{"compound": "AlB2N3", "space_group": "No. 194", "system": "external pressure of 6 GPa", "method": "PBE+D3(BJ)", "calculated band-gap energy [eV]": 1.8}
{"compound": "TaWS2Se2", "space_group": "No. 156", "system": "-1.2% [1-100] uniaxial strain", "method": "LDA", "calculated band-gap energy [eV]": 0.0}
{"compound": "TaOsAgZn", "space_group": "No. 99", "system": "external pressure of 8 GPa", "method": "PBE", "calculated band-gap energy [eV]": 0.0}
{"compound": "CrNbS4", "space_group": "P-6m2", "system": "+1% biaxial strain in the (0001) plane, other dimensions held", "method": "rev-vdW-DF2", "remark": "doubtful", "calculated band-gap energy [eV]": 0.0}
{"compound": "rock-salt SrSe", "space_group": "Fm-3m", "method": "GW (G₀W₀@PBE)", "calculated band-gap energy [eV]": 3.6, "experiment": "band gap 3.81 eV (single crystal, optical spectra)"}
{"compound": "HfTaV4N6", "space_group": "No. 156", "system": "(10-10) plane strained biaxially by -1.6%", "method": "LDA", "calculated band-gap energy [eV]": 0.0}
{"compound": "PbSnS2", "space_group": "No. 31", "method": "HSE06@PBE", "calculated band-gap energy [eV]": 1.7, "experiment": "PbSnS2 (Pnma): optical gap 1.05 eV"}
{"compound": "tetragonal ZrO2", "system": "(001) plane strained biaxially by +3.6%", "method": "GW (G₀W₀@PBE)", "calculated band-gap energy [eV]": 4.7, "experiment": "unstrained ZrO2 (tetragonal, P42/nmc): band gap 5.8 eV"}
{"compound": "Ba2ZrHfO6", "space_group": "No. 225", "method": "vdW-DF-cx", "calculated band-gap energy [eV]": 3.2}
{"compound": "CaWO3", "space_group": "No. 221", "system": "external pressure of 2 GPa", "method": "PBEsol", "calculated band-gap energy [eV]": 0.0}
{"compound": "In3NPAs", "space_group": "P3m1", "method": "HSE06", "calculated band-gap energy [eV]": 0.0}
{"compound": "CdZnSe2", "space_group": "No. 156", "method": "PBEsol0", "calculated band-gap energy [eV]": 2.0, "experiment": "CdZnSe2 (alloy, F-43m): band gap 2.1 eV (experimental value quoted from Adachi's 2009 compilation)"}
{"compound": "cubic PbHfO3", "method": "HSE06", "calculated band-gap energy [eV]": 3.5, "experiment": "PbHfO3 (perovskite, Pbam): band gap 3.4 eV (optical measurement)"}
{"compound": "Ti4CN3", "space_group": "No. 65", "system": "+1% biaxial strain parallel to (100), zero out-of-plane strain", "method": "PBE", "calculated band-gap energy [eV]": 0.0}
{"compound": "Sn2Ge2Se3Te", "space_group": "No. 6", "system": "+0.8% [010] uniaxial strain", "method": "HSE06@PBE", "calculated band-gap energy [eV]": 0.7}
{"compound": "hexagonal MnSb", "system": "NSP calculation", "method": "MS2", "calculated band-gap energy [eV]": 0.0}
{"compound": "InSe", "system": "2D sheet", "method": "HSE06", "calculated band-gap energy [eV]": 2.6}
{"compound": "BeNi", "space_group": "No. 221", "method": "RPBE", "calculated band-gap energy [eV]": 0.0}
{"compound": "TaNbSb2O10", "space_group": "No. 6", "system": "(001) plane strained biaxially by -1.2%", "method": "PBEsol", "calculated band-gap energy [eV]": 1.1}
{"compound": "Co2PtSi6", "space_group": "No. 71", "system": "in the Co2NiSi6 lattice", "method": "r2SCAN", "calculated band-gap energy [eV]": 0.0}
{"compound": "LaNbO4", "space_group": "No. 115", "method": "MS2", "calculated band-gap energy [eV]": 1.7, "experiment": "LaNbO4 (monoclinic fergusonite, C2/c): band gap 4.35 eV (powder, UV-vis diffuse reflectance)"}
{"compound": "marcasite-type FeP2", "space_group": "No. 58", "system": "(001) plane strained biaxially by +4.5%", "method": "HSE06", "calculated band-gap energy [eV]": 1.8, "experiment": "unstrained FeP2 (Pnnm): band gap 0.37 eV"}
{"compound": "ZrNiAl", "space_group": "No. 189", "system": "(0001) plane strained biaxially by -1.5%", "method": "PBEsol", "calculated band-gap energy [eV]": 0.0}
{"compound": "HgTiO3", "space_group": "R-3c", "method": "optB88-vdW", "calculated band-gap energy [eV]": 1.5}